Formula & Symmetry & Case & Functional & Remark & Result & observed \\
\hline
CsNaCl2 & Cmcm & - & revPBE+D3(BJ) & - & volume 32.1 Å³/atom & - \\
Rb2BiNbO6 & Fm-3m & - & r2SCAN meta-GGA & - & shear modulus (Hill average) 107.0 GPa; Young's modulus (Hill average) 258.8 GPa; elastic constant C11 325.3 GPa; elastic constant C12 60.32 GPa; elastic constant C44 92.69 GPa; Poisson's ratio (Hill average) 0.210 & - \\
MgGePBi & #160 & - & DFT (PBE) & - & mean Fermi velocity 7.532 10⁵ m/s & - \\
GeSi$_{2}$O$_{6}$ & #21 & -1% uniaxial strain along [100] & optB88-vdW & - & volume 14.6 Å³/atom & - \\
CoAuC$_{2}$ & #38 & - & DFT (PBE) & - & net magnetic moment 0.40 μB/atom & - \\
Sn2SSe & Pmn21 & +2% biaxial strain in the (010) plane, other dimensions held & DFT-LDA & - & computed band gap 0.77 eV & - \\
YScAl$_{2}$O$_{6}$ & #164 & - & r2SCAN meta-GGA & - & density 4.264 g/cm³; mean distance to the nearest neighbour 1.921 Å; lattice constant a 3.334 Å; lattice constant c 11.48 Å; mean distance from the Sc site to its 6 nearest neighbours 2.153 Å & - \\
Bi2Te3 & R-3m & - & DFT-LDA & - & formation energy -0.21 eV/atom & formation enthalpy -79.21 kJ/mol, or -0.1642 eV/atom (powder, 298 K, EMF of concentration cells) \\
ZnTlGaO$_{4}$ & #160 & +2.25% biaxial strain in the (10-10) plane & DFT (PBEsol) & - & volume 12.5 Å³/atom & - \\
PbFCl-type BaFI & - & -0.75% uniaxial strain along [110] & DFT (PBE) & without LO-TO splitting & highest zone-center phonon frequency 241 cm-1 & - \\
ordered W$_{0.5}$Mo$_{0.5}$PI & #187 & at 6 GPa & PBE+D3(BJ) & - & density of states within about 0.2 eV of the Fermi level 0.485 states/eV per atom & - \\
ordered Ge$_{0.625}$Si$_{0.375}$ & #156 & +1.6% uniaxial strain along [1-100] & DFT (PBEsol) & - & mean transverse strain -0.306 % & - \\
AlBN$_{2}$ & #187 & - & rev-vdW-DF2 & - & mean electron effective mass 0.67 m_e & - \\
ordered Cd$_{0.5}$Zn$_{0.5}$S$_{0.5}$Se$_{0.5}$ & #156 & -1.6% uniaxial strain along [0001] & PET-OMat-S (machine-learned potential) & - & volume 24.7 Å³/atom & - \\
Li2SnF6 & P-31m & +0.5% uniaxial strain along [11-20] & DFT (PBE) & without LO-TO splitting & highest zone-center phonon frequency 530 cm-1 & - \\
SnGe$_{2}$S$_{3}$ & #8 & - & HSE06@PBE & - & computed smallest direct gap 0.718 eV & - \\
In$_{3}$Ga$_{2}$AlN$_{6}$ & #8 & at 8 GPa & rev-vdW-DF2 & - & volume 13.0 Å³/atom & - \\
tantalum dioxide (TaO$_{2}$) & - & 2D form & DFT (PBE) & - & lowest optical phonon at the zone centre (negative if imaginary) 311.8 cm⁻¹ & - \\
ordered In$_{0.2}$Ga$_{0.2}$Al$_{0.6}$P & #44 & - & DFT (PBEsol) & - & formation energy -0.45 eV/atom & - \\
PbZnSSe & Pmm2 & - & WC & - & formation energy -0.43 eV/atom & - \\
ordered BeCdSe$_{0.5}$Te$_{1.5}$ & #160 & - & DFT (PBE) & without LO-TO splitting & highest zone-center phonon frequency 504 cm-1 & - \\
ordered Ba$_{0.5}$Sr$_{0.5}$Si$_{2}$ & #119 & - & DFT (PBEsol) & - & computed band gap 0.00 eV & - \\
ordered Mg$_{0.5}$Zn$_{0.5}$Al$_{2}$O$_{4}$ & #216 & - & SevenNet-0 (machine-learned potential) & - & shear modulus (Hill average) 88.80 GPa; Young's modulus (Hill average) 229.0 GPa; elastic constant C11 254.4 GPa; elastic constant C12 144.4 GPa; elastic constant C44 122.4 GPa; Poisson's ratio (Hill average) 0.289 & - \\
ordered Mg$_{0.5}$Zn$_{0.5}$ & #187 & -0.75% biaxial strain in the (0001) plane & r2SCAN meta-GGA & - & volume 17.7 Å³/atom & - \\